| compound | space group | system | theory | result | measured |
|---|---|---|---|---|---|
| LaYH6O6 | P-6 | on the lattice of YInH6O6 | GGA-PBE | average electron effective mass 0.68 m_0 | - |
| tetragonal WSi2 | I4/mmm | +2% biaxial strain in the (001) plane | GGA-PBE | V/N 14.1 Å³/atom | unstrained WSi2 (I4/mmm): volume 13.48 Å³/atom (diffraction) |
| AlBNSb | P-6m2 | - | vdW-DF-C09 | lowest Γ-point phonon frequency excluding acoustic modes (imaginary reported as negative) -276.8 1/cm | - |
| lithium manganese antimonide (LiMnSb$_{2}$) | P4/nmm | - | PET-OMat-S (machine-learned potential) | V/N 21.3 Å³/atom | - |
| Hf$_{3}$ZrC$_{2}$N$_{2}$ | I4/mmm | -0.75% biaxial strain parallel to (001) | GGA-PBEsol | average DOS within approximately ±0.2 eV of the Fermi level 0.220 states/eV per atom; strain energy 2.912 meV per atom; mean in-plane normal stress in the tension-positive convention -5.143 GPa | - |
| magnesium titanium trioxide | R3m | - | GGA-PBEsol | static dielectric constant 163.3 | MgTiO3 (R-3): static permittivity 16 (ceramic, at 1 MHz) |
| scandium aluminum nitride (ScAlN$_{2}$) | P3m1 | [11-20] axis strained by -3.6%, remaining dimensions unchanged | HSEsol | computed minimum direct energy gap 4.462 eV | - |
| Sr2TiMoO6 | I4/m | +2% biaxial strain in the (110) plane | GGA-PBEsol | cell parameter along the c axis 8.000 angstrom; ρ 5.557 g cm⁻³; mean NN distance 2.118 angstrom; shortest Mo–neighbor distance in the first coordination shell 1.947 angstrom; longest center-to-vertex distance in the Mo coordination polyhedron 1.996 angstrom; strain component in the direction normal to (110) -1.068 % | - |
| Pt2IrNiSi4 | Pm | -1.5% uniaxial strain along [001] | LDA | average DOS within approximately ±0.2 eV of the Fermi level 0.260 states/eV per atom | - |
| TiReS$_{2}$Se$_{2}$ | - | nanosheet | GGA-PBEsol | unit-cell edge length a 3.221 angstrom; lattice parameter b 5.670 angstrom; mean NN distance 2.411 angstrom; thickness d from the bottommost to the topmost atom 3.197 angstrom | - |
| cadmium zinc sulfide (CdZn$_{5}$S$_{6}$) | P3m1 | +3% biaxial strain parallel to (0001) | HSE06 | computed bandgap 2.93 eV | - |
| zirconium titanium nitride (ZrTiN$_{2}$) | P4/mmm | uniaxial [001] strain of +0.5% | PET-OMat-S (machine-learned potential) | lowest Γ-point phonon frequency excluding acoustic modes (imaginary reported as negative) 215.4 1/cm | - |